Formula  Symmetry  Case  Method  Remark  Highest-frequency Γ mode without LO–TO splitting [cm⁻¹]  experimental value
hexagonal hafnium vanadium nitride (HfVN2)  P-6m2, No. 187  -1.2% biaxial strain in the (0001) plane  DFT (PBEsol)  without LO-TO splitting  685  -
hexagonal zinc telluride (ZnTe)  P6422, No. 181  +1.5% biaxial strain in the (0001) plane  DFT-LDA  without LO-TO splitting  203  unstrained ZnTe (zinc blende, F-43m): highest zone-centre phonon 177 cm⁻¹ (single crystal, 300 K, off-resonance Raman)